Compound; Space group; measured; Functional; Remark; Theoretical electronic band gap [eV]
HfTaAl6; P4/mmm; -; r2SCAN; -; 0.00
BaCd2P2; P-3m1; band gap = 1.46 eV (powder, photoluminescence); r2SCAN; -; 1.12
LiTaN2; R-3m; -; HSE06; -; 2.09
ZnH2; P42/mnm; -; HSE06; -; 2.19
Si15As11; P2/m; -; r2SCAN; -; 0.72
SmHfZr4GeNbO16; P1; -; an optimally tuned hybrid; 4f levels left out; 5.57
In2GeSe; I-42d; -; HSE06; -; 0.39
InSb10Te; P3m1; -; r2SCAN+rVV10; -; 0.00
MgSn2O5; Cc; -; HSE06; -; 3.79
Ba13GeO14; P21/m; -; r2SCAN; -; 1.08
MgZnSe2; Pmc21; -; HSE06; -; 2.94
YBi15O24; Pm; -; DD-r2SCANH with spin-orbit coupling; -; 2.95